Calculated properties

When rhombohedral Hf$_2$TaSe$_2$S$_4$ in R$\bar{3}$m is calculated with DFT (r2SCAN), the atomic volume is 23.5 Å³/atom.
We ran DFT (r2SCAN) on orthorhombic DyPtGe$_2$ in Immm and found that its atomic volume is 19.2 Å³/atom. In the lab, it shows a volume of 19.13 Å³/atom (diffraction).